Formula & Symmetry & Functional & Remark & Volume [Å³/atom] & experiment \\
\hline
PdPt3Cu4 & Im-3m & PBEsol & - & 13.1 & - \\
Sr3CoC3P3 & P63/m & PBEsol & - & 21.0 & - \\
CaAuMgZnGa & C2 & r²SCAN & - & 20.5 & - \\
BaZrO3 (barium zirconate) & R-3c & PET-OMAD-S (machine-learned potential) & - & 14.6 & BaZrO3 (Pm-3m): volume = 14.73 Å³/atom (diffraction) \\
Rb2ReBr6 & Fm-3m & PET-OMat-S (machine-learned potential) & not the ground state & 35.3 & - \\
BaIrPtO6 & P312 & HSE06 & - & 15.2 & - \\
ZrW2O8 (zirconium tungstate) & P-3m1 & HSE06+D3 & - & 16.8 & ZrW2O8 (P213): volume = 17.44 Å³/atom (diffraction) \\
NiAg8 & I4/mmm & PET-OMat-S (machine-learned potential) & - & 17.0 & - \\
BiSO & I4/mmm & MACE-MPA-0 (machine-learned potential) & - & 19.0 & - \\
Au2In3 & P6_3/mmc & r²SCAN & - & 23.3 & - \\
Ti6MoCo5 & Cmmm & r²SCAN & - & 13.3 & - \\
Ti3MoGa2 & P4/mmm & r²SCAN & - & 15.7 & - \\
K2CdGeSe4 & I-42m & PET-MAD-S 1.6 (machine-learned potential) & - & 27.7 & - \\
AuCuSeS3 & P2_1/m & PET-MAD-S 1.6 (machine-learned potential) & - & 20.9 & - \\
Zr2Zn3Al3 & Pmmm & PBEsol & - & 16.3 & - \\
K2CdSnS4 & I-42m & PBEsol & - & 24.8 & - \\
GdNiO3 (gadolinium nickelate) & Pnma & r²SCAN & - & 10.7 & - \\
Cu3Al2 & R-3m & PET-MAD-S 1.6 (machine-learned potential) & - & 13.2 & - \\
MgSc6Cu5 & Cmmm & r²SCAN & - & 17.8 & - \\
BaSrAgSbO6 & I-4 & MACE-MPA-0 (machine-learned potential) & - & 14.9 & - \\
TaNb3Co2Si4 & C2 & PET-OMat-S (machine-learned potential) & - & 14.3 & - \\
RbKGe2H6 & Pm & LAK & - & 18.0 & - \\
Ba3SrAu8Al4Sn4 & I4mm & SOGGA11 & - & 24.6 & - \\
Au3InSb2 & Cmcm & r²SCAN & - & 23.3 & - \\